Measurements on K3Cu3Th2S7 (Cmcm) find an optical gap of 2.49 eV (at an unstated temperature, by optical spectroscopy). According to PBEsol with ACBN0's U's, K3Cu3Th2S7 [Cmcm] (on the r2SCAN structure) has a calculated band gap Eg of 1.83 eV.

According to r²SCAN, monoclinic Fe4Al13 has an atomic volume of 14.1 Å³ per atom.